DFT results

Q: What does r2SCAN+rVV10 give for rhombohedral O3 Po1 Ra1 (space group R3m)?
A: The average volume per atom is 17.6 Å³/atom.

Q: What does DFT-PBE give for cubic Cu1 Li1 Sc1 Zn1 (space group F-43m)?
A: The average volume per atom is 16.2 Å³/atom.

Q: What does DFT-PBEsol give for tetragonal F1 O6 P2 Sc1 (space group I-42d)?
A: The average volume per atom is 13.6 Å³/atom.

Experiment gives Al3 C3 Sc1 (P63/mmc) a volume of 11.68 Å³/atom (diffraction).
Task: estimate the r2SCAN+rVV10 result for hexagonal Al3 C3 Sc1 (space group P6_3/mmc).
Answer: average volume per atom 11.5 Å³/atom

Task: estimate the r2SCAN+rVV10 result for monoclinic Br4 Ce1 Cl2 Li2 (space group C2/m).
Answer: average volume per atom 27.2 Å³/atom

Task: estimate the r2SCAN+rVV10 result for rhombohedral Bi2 Hg1 Pb2 Te5 (space group R-3m).
Answer: average volume per atom 33.6 Å³/atom

Q: What does DFT-r2SCAN give for ScCuBeP2 (space group P3m1)?
A: The average volume per atom is 14.9 Å³/atom.

Task: estimate the DFT-r2SCAN result for orthorhombic Sr(OH)2·H2O (space group Pmc2_1).
Answer: average volume per atom 9.3 Å³/atom

Q: What does r2SCAN+rVV10 give for Cs3BeI5 (space group I4/mcm)?
A: The average volume per atom is 44.2 Å³/atom.

Task: estimate the r2SCAN+rVV10 result for orthorhombic Ge1 Sb1 Y1 (space group Cmcm).
Answer: average volume per atom 23.9 Å³/atom

Q: What does DFT (LDA) give for RbNaTa2O6 (space group R3m)?
A: The average volume per atom is 12.4 Å³/atom.

Q: What does DFT-r2SCAN give for orthorhombic Mg4 N1 O4 Sc1 (space group Pmmn)?
A: The average volume per atom is 9.8 Å³/atom.

Measurements on Cs1 O6 U1 V1 (P21/c) find a volume of 17.35 Å³/atom (diffraction).
Task: estimate the r2SCAN+rVV10 result for monoclinic Cs1 O6 U1 V1 (space group P2_1/c).
Answer: average volume per atom 17.1 Å³/atom

Task: estimate the r2SCAN+rVV10 result for cubic Ba3 Br8 Ca1 (space group P-43m).
Answer: average volume per atom 35.9 Å³/atom

Q: What does r2SCAN+rVV10 give for monoclinic Hg9 O2 (space group C2/m)?
A: The average volume per atom is 21.5 Å³/atom.

Q: What does r2SCAN+rVV10 give for orthorhombic Br2 Zr1 (space group Pmn2_1)?
A: The average volume per atom is 25.9 Å³/atom.